Computed values

Ga$_{2}$AlB$_{2}$N$_{5}$ (Imm2, no. 44), biaxially strained by -1.2% in the (001) plane
functional: HSE06@PBE
calculated minimum direct band gap: 4.263 eV

cubic SrTiO$_{3}$
functional: DFT (PBEsol)
calculated minimum direct band gap: 2.198 eV
experimental value: smallest direct gap = 3.85 eV (spectroscopic ellipsometry at room temperature)